{"formula": "Nb12PtSn3", "sg": "Pmmm", "case": "neutral vacant Sn site (site 1 of 2), periodic cell with 32 atoms", "xc": "TM", "DOS near E_F (about ±0.4 eV) [states/eV per atom]": 1.131}
{"formula": "(10-10)-oriented CsKNa2Te2 surface", "sg": "P-3m1", "case": "13.9 Å thick film", "xc": "WC", "ionization energy [eV]": 3.65}
{"formula": "(100)-oriented Au2PdSn surface", "sg": "I-4m2", "case": "6.1 Å thick film", "xc": "HSE", "remark": "doubtful", "DOS near E_F (about ±0.2 eV) [states/eV per atom]": 0.320}
{"formula": "ReSTe", "sg": "P-1", "case": "free-standing 2D crystal, 3-layer", "xc": "PET-MAD-S 1.6+D3(BJ) (machine-learned potential)", "cleavage energy [J m-2]": 0.35}
{"formula": "Heusler ScCu2Ga", "xc": "r²SCAN", "formation energy from the elements [eV atom⁻¹]": -0.41}
{"formula": "AuGa5Te8", "sg": "P-42m", "xc": "GGA-PBEsol", "C13 [GPa]": 24.71, "C33 [GPa]": 48.71, "C44 [GPa]": 21.02, "ν_H": 0.279}
{"formula": "La2YCu3O6", "sg": "C2/m", "xc": "HSE", "theoretical E_g (direct) [eV]": 3.955}
{"formula": "Cu2CdSnSeTe3", "sg": "Cm", "case": "Co substituting for Cu, 1 in 8", "xc": "r²SCAN", "cell length a [angstrom]": 8.685, "unit-cell parameter b [angstrom]": 8.735, "unit cell dimension c [angstrom]": 7.438, "average distance from the dopant site to its 4 nearest neighbors [angstrom]": 2.548, "change in average atomic volume [%]": 0.073}
{"formula": "Hf2TiGeO8", "sg": "P2/m", "case": "neutral interstitial F, 24-atom cell, μ_i = μ_i(pure element)", "xc": "r²SCAN", "defect formation enthalpy ΔH_f [eV]": 1.45}
{"formula": "ordered Ge0.75Si0.25C", "sg": "P-6m2", "case": "neutral vacant Ge site (site 1 of 2), periodic cell with 32 atoms", "xc": "LDA", "remark": "doubtful: the moment doesn't fit the electron count, so bands are partly filled on this k-mesh", "theoretical largest gap near E_F [eV]": 0.241, "theoretical HOMO-LUMO energy gap ΔE_HL [eV]": 0.000}
{"formula": "orthorhombic perovskite barium titanate", "xc": "vdW-DF3-opt2", "theoretical largest gap near E_F [eV]": 2.324, "theoretical HOMO-LUMO energy gap ΔE_HL [eV]": 2.324, "experiment": "BaTiO3 (P4mm): band gap 3.2 eV (undoped)"}
{"formula": "HfZrAuAg", "sg": "P4mm", "case": "neutral Zr-on-Hf antisite, 32-atom cell, from the pure elements", "xc": "GGA-PBEsol", "defect formation enthalpy ΔH_f [eV]": 0.00}
{"formula": "(110)-oriented Zr4VCN4 surface", "sg": "I4mm", "case": "4.5 Å thick film", "xc": "r²SCAN", "DOS near E_F (about ±0.2 eV) [states/eV per atom]": 0.457, "DOS spin polarization near E_F [%]": 5.38, "highest spin magnetic moment among all atomic sites [μB]": 1.699}
{"formula": "alpha′-Ag3In", "sg": "Pm-3m", "case": "Cr substituting for Ag, 1 in 24", "xc": "GGA-PBEsol", "remark": "doubtful", "DOS near E_F (about ±0.4 eV) [states/eV per atom]": 0.339, "total magnetic moment per cell [μB]": 3.505}
{"formula": "(10-10)-oriented LaPdGa surface", "sg": "P-62m", "case": "18.6 Å thick film", "xc": "r²SCAN", "E_vac − E_F [eV]": 2.39}
{"formula": "SrOsO3", "sg": "C2/m", "xc": "r²SCAN", "cell length a [angstrom]": 12.92, "unit-cell parameter b [angstrom]": 5.749, "unit cell dimension c [angstrom]": 4.234, "D_calc [g/cm³]": 7.073, "mean nearest-neighbour distance [angstrom]": 2.033, "∠(a, c) of the conventional cell [degrees]": 103.3}
{"formula": "GeSe", "sg": "Imm2", "xc": "r²SCAN", "average volume per atom [Å3/atom]": 26.3, "experiment": "GeSe (Pnma): volume 22.57 Å³/atom (diffraction)"}
{"formula": "(110)-oriented ZrFeRhGa surface", "sg": "F-43m", "case": "8.6 Å thick film", "xc": "LDA", "theoretical bandgap [eV]": 0.00}
{"formula": "SrMgAu2Ge2", "sg": "C2/m", "xc": "r²SCAN+rVV10+SOC", "remark": "doubtful", "DOS near E_F (about ±0.4 eV) [states/eV per atom]": 0.363}
{"formula": "YAuBi2", "sg": "P4/nmm", "case": "(101) surface, 8.3 Å film", "xc": "HSE", "E_vac − E_F [eV]": 4.20}
{"formula": "Y2IrNi3Ga4", "sg": "P-4m2", "xc": "AM05", "DOS near E_F (about ±0.4 eV) [states/eV per atom]": 0.611}
{"formula": "SnPt3S4Se4", "sg": "P3m1", "case": "neutral Sn vacancy, 48-atom cell", "xc": "OFR2", "theoretical largest gap near E_F [eV]": 0.370, "theoretical HOMO-LUMO energy gap ΔE_HL [eV]": 0.000}
{"formula": "Mg2Cd4SSe5", "sg": "Pm", "case": "substitutional Te on the Se site (site 1 of 5), 1 of 10 replaced", "xc": "r²SCAN", "theoretical largest gap near E_F [eV]": 1.612, "theoretical HOMO-LUMO energy gap ΔE_HL [eV]": 1.612}
{"formula": "Hf2Fe3Sn", "sg": "P63/mmc", "case": "(10-10) surface, 8.8 Å film", "xc": "GGA-PBEsol", "net spin moment [μ_B/atom]": 0.74}